Computed values

With DFT-HSE06, we obtain for Mo2WO9 in P-3m1 (at 2.5 GPa) a computed E_g (direct) of 1.306 eV.
Calculations on CdSnMgO3 in Pmm2 with DFT-HSE06 yield a computed E_g (direct) of 1.637 eV.
Calculations on the silver bromide AgBr in No. 63 with DFT-PBE yield a computed E_g (direct) of 1.611 eV. Experimentally, AgBr (phase not stated) has a smallest direct gap of 4.44 eV (4.2 K, exciton peak plus binding energy, optical absorption).
With WC, we obtain for Na6S5O in No. 143 a computed E_g (direct) of 1.115 eV.
Calculations on β-quartz SiO2 ((10-10)-plane biaxial strain: +2%) with HSE06@PBE yield a computed E_g (direct) of 7.556 eV. Experimentally, unstrained SiO2 (P42/mnm) has an optical gap of 8.75 eV (single crystal, 290 K, optical absorption threshold).
With AM05+U, we obtain for the magnesium zinc oxide MgZn5O6 in No. 146 (under 6 GPa) a computed E_g (direct) of 1.804 eV.
With HSEsol, we obtain for spherocobaltite (CoCO3) a computed E_g (direct) of 4.631 eV and a max. atomic spin moment m_s of 2.741 Bohr magnetons.
Calculations on Si2CGe in No. 122 ((100)-plane biaxial strain: -1.5%) with optB88-vdW yield a computed E_g (direct) of 0.428 eV.
With SCAN, we obtain for ordered Cd0.5Zn0.5O in No. 156 a computed E_g (direct) of 0.145 eV.
With HSEsol, we obtain for HgZn2S2Se in No. 156 a computed E_g (direct) of 0.434 eV.
Calculations on KNbO3 in Amm2 (+1.5% shear strain between [001] and [010]) with revPBE yield a computed E_g (direct) of 3.048 eV.
Calculations on ordered K0.5Li0.5HS in No. 115 (under 8 GPa) with PBE+D3(BJ) yield a computed E_g (direct) of 2.857 eV.
Calculations on Sr2ZrTiO6 in I4/m with r²SCAN+rVV10 yield a computed E_g (direct) of 3.163 eV.
With DFT-PBEsol, we obtain for Ge3Si11 in No. 44 (uniaxial strain ∥ [100]: +1.5%) a computed E_g (direct) of 0.237 eV.
Calculations on the titanium oxide TiO2 in No. 227 (in the SnO2 lattice) with DFT-r2SCAN yield a computed E_g (direct) of 3.026 eV. As measured, unstrained TiO2 (anatase, I41/amd) has a smallest direct gap of 3.98 eV (experiment quoted from earlier work).
With HSE06@PBE, we obtain for the yttrium tantalum oxide YTaO4 in No. 115 a computed E_g (direct) of 4.743 eV. When YTaO4 (C2/c) is measured, the optical gap is 5.0 eV (single crystal, absorption edge from Tauc plots of polarized transmittance).
Calculations on ordered Ga0.75Al0.25P0.75As0.25 in No. 8 (uniaxial [010] strain of +3%, laterally clamped) with WC yield a computed E_g (direct) of 1.126 eV.
Calculations on ZnZrI6 in R3 with HSE06@PBE yield a computed E_g (direct) of 2.544 eV.
With HSE06@PBE, we obtain for the bismuth oxide Bi2O3 in No. 164 (under 3 GPa) a computed E_g (direct) of 2.454 eV. In experiments on Bi2O3 (β, tetragonal, P-421c) at ambient pressure, the band gap is 2.58 eV.
Calculations on the yttrium scandium tantalum oxide YScTa2O8 in No. 3 with DFT-PBEsol yield a computed E_g (direct) of 4.177 eV.
With PBE0@PBE, we obtain for mullite-type Bi2Al4O9 ((001)-plane biaxial strain: +2%) a computed E_g (direct) of 4.838 eV.
With DFT-HSE06, we obtain for rock-salt ScN in Fm-3m a computed E_g (direct) of 2.018 eV. Measurements on ScN (Fm-3m) find a smallest direct gap of 2.1 eV (rock-salt).
With PBE0@PBE, we obtain for ordered Sn0.25Si0.75O2 in No. 5 a computed E_g (direct) of 6.294 eV.
With DFT (LDA), we obtain for PbTi2SnO6 in P4/mmm a computed E_g (direct) of 1.220 eV.